Simulation summary

With HSE06+D3(BJ), we obtain for ruthenium diselenide (C2/m, no. 12) (strained +2.4% in shear between [001] and [010]) (remark: doubtful: the gap is so narrow that the bands may be crossed or inverted) a calculated smallest direct gap of 0.415 eV.

With DD-PBE0, we obtain for Al₂BP₃ (P3m1, no. 156) (ε_biax = -1% in the (0001) plane) a calculated smallest direct gap of 2.013 eV.

With HSE06 hybrid DFT, we obtain for InCd₂AgSe₄ (I4̄2m, no. 121) a calculated smallest direct gap of 1.194 eV.

When Mg3NSb (Pm-3m) is measured, the smallest direct gap is 1.3 eV (film, 295 K, optical absorption onset). Calculations on cubic antiperovskite Mg₃NSb (external pressure of 2 GPa) with HLE17 yield a calculated smallest direct gap of 1.514 eV.

Calculations on HfZnN₂ (I4̄2d, no. 122) (ε_biax = +2.4% in the (001) plane) with QSGW yield a calculated smallest direct gap of 4.308 eV.

With DD-RSH-CAM, we obtain for ZnMg₂O₃ (Immm, no. 71) (strained +2.4% in shear between [010] and [100]) a calculated smallest direct gap of 6.780 eV.

With HSE06 hybrid DFT, we obtain for B₂NP (R3m, no. 160) a calculated smallest direct gap of 2.280 eV, a shear modulus (Hill average) of 197.0 GPa, a Young's modulus (Hill average) of 461.5 GPa, an elastic constant C11 of 464.4 GPa, an elastic constant C12 of 116.7 GPa and an elastic constant C13 of 77.96 GPa.

With TM, we obtain for GaAgMg₂Te₄ (I4̄2m, no. 121) (uniaxial strain ∥ [001]: +1.5%) a calculated smallest direct gap of 1.579 eV.

With DD-RSH-CAM, we obtain for RbCsTe (P4/nmm, no. 129) (ε_biax = +1.5% in the (001) plane) a calculated smallest direct gap of 3.716 eV.

Calculations on ordered Cd₀.₆Zn₀.₄Se₀.₆S₀.₂Te₀.₂ (Cm, no. 8) (uniaxial strain ∥ [010]: +1%) with rev-vdW-DF2 yield a calculated smallest direct gap of 0.274 eV.

With DFT-LDA, we obtain for In₄BAs₂PSb₂ (Cm, no. 8) (ε_biax = -1.6% in the (001) plane) (remark: doubtful: the gap is so narrow that the bands may be crossed or inverted) a calculated smallest direct gap of 0.143 eV.

Experiment gives Sc2S3 (Fddd) at ambient pressure a band gap of 2.8 eV. Calculations on scandium(III) sulfide (R3̄, no. 148) (external pressure of 2 GPa) with HSE06 hybrid DFT yield a calculated smallest direct gap of 2.775 eV.

With HSE06+D3(BJ), we obtain for Zr₃S₃Se₂Te (Cm, no. 8) ((001) in-plane biaxial strain of +1.5%, no out-of-plane cell relaxation) a calculated smallest direct gap of 0.946 eV.

Calculations on Cs₄Br₂IClF₄ (Amm2, no. 38) with DD-PBE0 yield a calculated smallest direct gap of 5.544 eV.

Calculations on ordered SnSe₀.₅S₁.₅ (R3̄m, no. 166) (ε_biax = -1.2% in the (0001) plane) with DFT-LDA yield a calculated smallest direct gap of 0.638 eV.

Calculations on Rh₄As₄SO₃ (Cm, no. 8) with vdW-DF-cx yield a calculated smallest direct gap of 0.636 eV.

Calculations on In₄ZnP₄Se (R3m, no. 160) with DD-r²SCANH+SOC yield a calculated smallest direct gap of 1.448 eV.

With GGA-PBEsol, we obtain for β-magnesium pyrophosphate (C2/m, no. 12) a calculated smallest direct gap of 5.639 eV.

With DFT-LDA, we obtain for ordered Mg₀.₅Zn₀.₅SiSb₂ (I4̄, no. 82) a calculated smallest direct gap of 0.654 eV.

Calculations on Mg4SeTe3 (I-42m) (+1.6% biaxial strain in the (001) plane) with DD-RSH-CAM+SOC yield a calculated smallest direct gap of 3.352 eV.

With OFR2, we obtain for ordered Sc₀.₆₂₅In₀.₃₇₅N (Pmmm, no. 47) a calculated smallest direct gap of 0.949 eV.

Calculations on CClF3 (Cmc21) with DD-r²SCANH yield a calculated smallest direct gap of 12.33 eV.

With PBE0, we obtain for SnCaAg₂Cl₆ (R3, no. 146) a calculated smallest direct gap of 5.194 eV, a shear modulus (Hill average) of 7.01 GPa, a Young's modulus (Hill average) of 19.49 GPa, an elastic constant C11 of 40.33 GPa, an elastic constant C12 of 25.89 GPa and an elastic constant C13 of 25.10 GPa.

Calculations on ordered AlP₀.₂₅As₀.₅Sb₀.₂₅ (I4̄2m, no. 121) with HSE06 hybrid DFT yield a calculated smallest direct gap of 1.827 eV and a hole mass (harmonic mean over directions) of 0.328 m_e.